Computed values

With B1WC, we obtain for Cd3STe3Zn (Cm, monoclinic) a computed Eg of 1.5 eV.
With HSE06 hybrid DFT, we obtain for scheelite-type CaMoO4 (I4_1/a, tetragonal) (+3% [110] uniaxial strain) a softest optical mode frequency at q = 0 (negative if unstable) of 118.2 cm^-1.
With LC-ωPBE, we obtain for Cd5HgSe2Te4 (P3m1, trigonal) a computed minimum direct energy gap of 5.085 eV.
With GFN1-xTB (tight binding), we obtain for C6HfSi5 (R3, rhombohedral) (remark: without LO-TO splitting) a highest Γ-point phonon frequency of 781 cm^-1.
With DFT (PBEsol), we obtain for BGa5Sb6 (Pmm2, orthorhombic) a heat of formation of 0.0 eV atom⁻¹.
With r2SCAN meta-GGA, we obtain for Ca4S3Se (P4/mmm, tetragonal) (remark: without LO-TO splitting) a highest Γ-point phonon frequency of 286 cm^-1.
Calculations on Al5AsNP2Sb (Cm, monoclinic) with mTASK (remark: doubtful: the gap is so narrow that the bands may be inverted) yield an average electron effective mass of 0.40 m0.
Calculations on Au3F2S (Immm, orthorhombic) with r2SCAN meta-GGA yield a volume per atom of 17 Å³/atom.
Calculations on CuPd (P-6m2, hexagonal) with r2SCAN meta-GGA yield an ab-plane electron-phonon resistivity at 300 K of 3.321 μΩ cm, a phonon-induced electrical resistivity in the c direction at 300 K of 4.000 μΩ cm, a λe-ph of 0.136 and an electronic mean free path ℓ at 300 K of 25.91 nm. In experiments on CuPd (Pm-3m), the resistivity is 5.48 μΩ cm (polycrystal, 295 K, resistometry).
Calculations on CdCu2I4 (P-42m, tetragonal) with GFN1-xTB (tight binding) yield a compression modulus of 22 GPa.
With vdW-DF-cx, we obtain for Al3As3GaP (R3m, rhombohedral) a computed minimum direct energy gap of 1.353 eV.
With HSE06 hybrid DFT, we obtain for Au2K2Te4Th (C2/m, monoclinic) a computed Eg of 1.2 eV.
Calculations on Al4As3P (P-4m2, tetragonal) with r2SCAN meta-GGA yield a volume per atom of 22 Å³/atom.
With r2SCAN meta-GGA, we obtain for Sc2STeSe (P2/m) an average electron effective mass of 0.41 m0.
With DFT (PBEsol), we obtain for C11b Cr2Al (I4/mmm) (+0.8% biaxial strain in the (110) plane) (remark: without LO-TO splitting) a highest Γ-point phonon frequency of 393 cm^-1.
Calculations on CrCuO2 (Cmcm, orthorhombic) (under 3 GPa pressure) with DFT-LDA yield a maximum local spin moment of 2.797 Bohr magnetons. Measurements on CrCuO2 (R-3m) at ambient pressure find an ordered moment of 2.8 μB (single crystal, for Cr, 5 K, neutron diffraction).